Simulation summary

stannite-type Cu2ZnSiTe4, (103) face / r2SCAN / surface energy: 0.44 J/m²
TbMgRhIn3 [Pmma] / r²SCAN+rVV10 (remark: 4f levels left out) / theoretical band gap: 0.00 eV
Sc6Sn2B [Fm-3m], face: (1 0 0) / r²SCAN, with faces that a learned potential relaxed and DFT didn't / formation energy of a 5 nm particle, from slabs that a learned potential relaxed and DFT didn't: -0.366 eV per atom
AgCuCdGeSe4 [I-4], (103) face / r²SCAN+rVV10 / surface energy: 0.51 J/m²
LiGaTe2 (lithium gallium telluride) [P3m1] / r²SCAN+rVV10 / formation energy: -0.59 eV per atom
Ca3Cr2O8 (calcium chromate(V)) [R-3c] / r2SCAN / magnetic moment: 0.15 μB per atom
K19BaO(CN2)8F3 [C2] / r²SCAN+rVV10 / bulk modulus: 37 GPa
MgHg4S5 [I-4] / r²SCAN+rVV10 / formation energy: -0.48 eV per atom
YAgGe2Se4 [Fmm2] / r2SCAN / magnetic moment: 0.00 μB per atom
Ga2Cr(BO3)3 [C2/c] / HSE06 (remark: the magnetic order is undecided) / largest atomic moment: 2.50 μB / magnetisation: 0.27 T / lead of parallel spins over the best other order: 0.0 meV per magnetic atom
Hg3CdIn3Ga3Sn4P14 [C2] / r²SCAN+rVV10 / formation energy: -0.20 eV per atom
LaGaTe2 [P2_1/m] / r2SCAN / magnetic moment: 0.00 μB per atom
aluminate sodalite Sr4Al6WO16 [I-43m], neutral O monovacancy (V_O) / r2SCAN / change of the net moment by a vacancy: 0.00 μB
Ga2Ti3O8 [R-3m], (10-14) face / r2SCAN / work function: 4.86 eV
cubic perovskite cesium cadmium bromide / r²SCAN+rVV10 / formation energy: -1.48 eV per atom; vs measured: CsCdBr3 (P63/mmc): formation enthalpy -743 kJ/mol (powder, 298.1 K, solution calorimetry)
Y2ScTiGe2 [Cmcm] / r2SCAN / bulk modulus: 82 GPa
Ni3Sb [Pm-3m], (111) face / r2SCAN (remark: on (111), with the saddle 0.24 eV below the gas) / barrier to splitting gaseous H2S in r2SCAN: 0.00 eV
SrCu2TiS4 [P2221] / r²SCAN+rVV10 / bulk modulus: 48 GPa
CsNa2CaPt6B2 [P6/mmm] / r2SCAN / shear modulus: 39 GPa / Young's modulus: 103 GPa
AcF3 (actinium fluoride) [P6_3/mmc], (0001) face / r2SCAN / surface energy: 0.61 J/m²
PdF2-type nickel fluoride [Pa-3] / r²SCAN+U / formation energy: -2.27 eV per atom; vs measured: NiF2 (P42/mnm): formation enthalpy -651.5 kJ/mol (298 K)
BaHf2SnS6 [Pmc2_1] / HSE06 / theoretical band gap: 1.47 eV
CuB2O4 (copper metaborate) [I-42d], ion: O, by: vacancy, directions: 1 / r²SCAN+U (on a learned potential's structures, which DFT didn't relax again where its forces were small, with any size correction from that potential's own relaxations) / migration barrier for O by vacancies along the easiest path: 1.27 eV
CdSn3O7 [P-1] / the study of doping limits (r²SCAN, against HSE06's band edges) / p-type doping limit above the valence-band top: 1.94 eV / n-type doping limit below the conduction-band bottom: -1.25 eV
GdTi4C2O4 [P2/m], (11-2) face / r2SCAN / surface energy: 1.10 J/m²
Ra4TiO6 [I4/mmm] / r²SCANh / volume: 18.8 Å³ per atom
LaGd [P6_3/mmc] / r2SCAN / density: 6.85 g/cm³ / cohesive energy: 3.99 eV/atom / states at Fermi level: 1.00 per eV per atom
SrNiO3 [P63cm] / r²SCAN+U / bulk modulus: 96 GPa
CsBC8 [P63/mmc] / r2SCAN / formation energy: -0.12 eV per atom
CuScTi10O22 [C2/m] / r²SCAN+U / magnetic moment: 0.00 μB per atom
MnCo2 [I4/mmm] / r2SCAN / volume: 11.8 Å³ per atom
Cu4(SeO3)(SeO4)3 [Pm] / r²SCAN+U+rVV10 / largest atomic moment: 0.73 μB / magnetisation: 0.00 T / lead of parallel spins over the best other order: -5.9 meV per magnetic atom